DFT results

Compound & Symmetry & Case & observed & Theory & Heat of formation [eV atom⁻¹] \\
\hline
AlGa4Mn2Ni8Si & R-3m, no. 166 & - & - & DFT-r2SCAN & -0.41 \\
strontium zinc bismuth hydride (SrZnBiH) & P3m1, no. 156 & - & - & DFT-HSE06 & -0.59 \\
CuLi5O8P2 & P2_1/m, no. 11 & - & - & r2SCAN+U & -2.44 \\
GdN2OTa & Pna2_1, no. 33 & - & - & DFT-r2SCAN & -2.19 \\
beryllium aluminum boride (Be5Al3B4) & P-43m, no. 215 & - & - & DFT-r2SCAN & -0.05 \\
niobium tin telluride (Nb5Sn2Te2) & C2/m, no. 12 & - & - & r2SCAN+rVV10 & -0.29 \\
GaGeO3 & P-31m, no. 162 & - & - & DFT-r2SCAN & -1.80 \\
Gd2O7Ti2 pyrochlore & - & - & formation enthalpy = -3823 kJ/mol (high-temperature oxide melt solution calorimetry) & DFT-r2SCAN & -3.59 \\
AsHgP & Pna2_1, no. 33 & - & - & DFT-r2SCAN & 0.03 \\
Cu2Ta4O11 & P21/m & - & - & r2SCAN+U & -2.69 \\
HfNiSi & P63/mmc & no spin & - & DFT-r2SCAN & -0.79 \\
AsS3Sc & Pnma, no. 62 & - & - & r2SCAN+rVV10 & -1.15 \\
strontium lead zirconium oxide (Sr2PbZrO6) & P2_1/c, no. 14 & - & - & DFT-r2SCAN & -2.77 \\
sodium nickel oxide (Na6NiO4) & Cc, no. 9 & - & - & r2SCAN+U & -1.36 \\
sodium niobium oxide (NaNbO2) & P6_3/mmc, no. 194 & - & - & DFT-r2SCAN & -2.49 \\
ZnTi6N4 & Cmcm & - & - & DFT-r2SCAN & -1.53 \\
Ba6FH12NRu2 & P4/mnc, no. 128 & - & - & DFT-r2SCAN & -0.88 \\
Zr-Ru-Ir-In compound ZrRuIrIn & F-43m, no. 216 & - & - & r2SCAN+rVV10 & -0.67 \\
Hf3V4O16 & P-1 & no spin & - & r2SCAN+U & -2.89 \\
CaN5OTa3 & P3_2, no. 145 & - & - & DFT-HSE06 & -1.45 \\
Ag2PS3 & P21/c & - & - & DFT-r2SCAN & -0.27 \\
(Se4)(SO3F)2 & P-1 & - & - & HSE06+D3 & -1.01 \\
1:2 ordered perovskite Ba3MgNb2O9 & - & - & - & DFT-r2SCAN & -3.21 \\
orthorhombic O3W & Pbcn, no. 60 & - & O3W (monoclinic, P21/c): formation enthalpy = -842.7 kJ/mol (298 K) & DFT-HSE06 & -2.12 \\